First-principles data

wurtzite BeTe (P63mc), temperature: 300; HSE; c-axis κ$_{l}$ at T = 300 K obtained by solving the BTE at the HSE06 level: 65.28 W/(m·K)
ternary skutterudite Ge3Ir2Se3 (R-3); AMSET without the carriers' screening of phonons (r2SCAN's bands fitted to HSE06's, with spin-orbit coupling); fraction of electron scattering due to polar phonons in the pure crystal at 300 K: 92 %; n-type power factor anisotropy at 300 K (AMSET, best-axis peak over worst-axis value at the same doping): 2.2; (S²σ)_max along the best-performing axis (n-type, T = 300 K, AMSET): 28.4 μW/(cm K²); electrical conductivity at an electron concentration of 10¹⁹ cm⁻³ and 300 K (AMSET): 49 S/cm; μ$_{e}$ (n = 10¹⁹ cm⁻³, 300 K, AMSET): 31 cm²/(V s)
rocksalt radium selenide (Fm$\bar{3}$m); HSE; calculated E$_{gap}$: 3.06 eV
tetragonal CuFe$_{2}$ (I4/mmm); r²SCAN; volume: 11.9 Å3/atom
orthorhombic ScSbO$_{4}$ (Cmmm), temperature: 300; r²SCAN; r2SCAN BTE lattice thermal conductivity along c at 300 K: 51.17 W/(m·K)
hexagonal barium hafnium sulfide (P6$_{3}$/mmc), gap: own, wavelength: 248, period: 100, width: 30, height: 150; r2SCAN, with independent particles; optical constant n of the film at a wavelength of 248 nm: 2.44; extinction coefficient k of the film at 248 nm: 1.37
hexagonal Nb$_{2}$CN(10$\bar{1}$3) surface (P6$_{3}$/mmc); r²SCAN; surface energy σ: 2.21 J m-2
rhombohedral RuK$_{4}$F$_{6}$ (R$\bar{3}$c); r²SCAN; volume: 16.5 Å3/atom
CsCl-type zirconium cobalt; r²SCAN; bulk elastic modulus: 133 GPa [experiment: bulk modulus 140 GPa (polycrystal, 296 K, ultrasonic)]
pyrite-type SnN$_{2}$(320) surface; r²SCAN; surface energy σ: 1.81 J m-2
trigonal Ir$_{3}$Rh$_{2}$AgAs$_{4}$Te$_{8}$ (P$\bar{3}$); r2SCAN+rVV10; bulk elastic modulus: 118 GPa
Ca2ZnAs2 (Pm); HSE; calculated E$_{gap}$: 0.66 eV